[PBEsol] orthorhombic ordered AlP₀.₅Sb₀.₅ (space group Fdd2): volume = 24 Å³ per atom
[HSE06] (100) orthorhombic AgBiSF₂ surface (space group Cmcm), 7.6-Å-thick slab: average nearest-neighbour interatomic distance = 2.267 Å, slab thickness between the outermost nuclei = 6.763 Å, smallest interatomic separation = 2.167 Å
[LDA] PtPd2Al (space group I4/mcm), (101) surface, 6.7 Å film: electron work function = 5.2 eV
[r2SCAN] Rb2RuI6 (space group Fm-3m): lattice parameter a = 11.31 Å, ρ = 4.742 g/cm³, average nearest-neighbour interatomic distance = 2.996 Å, smallest interatomic separation = 2.709 Å
[PBEsol] tetragonal Cs₂InCrI₅Cl (space group I4mm) (remark: not the ground state): theoretical band gap Eg = 0.6 eV
[r2SCAN] Pb3Sn2STe4 (space group R3m): enthalpy of formation = -0.4 eV per atom
[r2SCAN+rVV10] Ta2NbVN4 (space group P-6m2), (11-20) surface, 4.3 Å film (remark: doubtful: it includes the strain energy of another functional's geometry): specific surface energy = 3.6 J/m^2
[r2SCAN] trigonal Y₃SeS₂ (space group P-3m1), neutral interstitial nitrogen, 24 atoms per supercell: displacement d_max of the most displaced host atom = 0.324 Å
[LDA] orthorhombic LiAlSi₂O₆ (space group C222): volume = 13 Å³ per atom [measured: LiAlSi2O6 (C2/c): volume = 9.73 Å³/atom (293 K, diffraction)]
[LDA] MgScNi (space group P4/mmm), (110) surface, 9.0 Å film: near-Fermi-level density of states (DOS, window half-width ≈ 0.2 eV) = 0.753 states/eV per atom
[r2SCAN+SOC] cubic TiNb₃CN₃ (space group Pm-3m), silicon atom occupying a carbon lattice site, on 1 of 4 sublattice sites (remark: doubtful: it includes the strain energy of another functional's geometry): substitution energy E_sub = 4.3 eV
[PBEsol] Ba2IrO4 (space group I4/mmm), (001) surface, 13.2 Å film: specific surface energy = 0.4 J/m^2
[TASK] (100) monoclinic SrTeF₆ surface (space group C2/m), 8.9-Å-thick slab: ionization energy = 7.4 eV
[r2SCAN] (100) tetragonal LaZnAs₂ surface (space group P4/nmm), 4.1-Å-thick slab: electron work function = 4.4 eV
[SOGGA] tetragonal Ti₅Rh₄Pd (space group P4/mmm) (remark: doubtful: it includes the strain energy of another functional's geometry): enthalpy of formation = -0.7 eV per atom
[HSE06] monoclinic In₂Al₂As₂PSb (space group Cm): theoretical band gap Eg = 0.9 eV